With GGA-PBEsol, we obtain for ClSSrTl (R3m, rhombohedral) an atomic volume of 29.9 Å³ per atom.

In the lab, Ta2O5 (Pmmm) shows a volume of 12.73 Å³/atom (diffraction). With r²SCAN, we obtain for B-Ta2O5 (C2/c) an atomic volume of 12.0 Å³ per atom.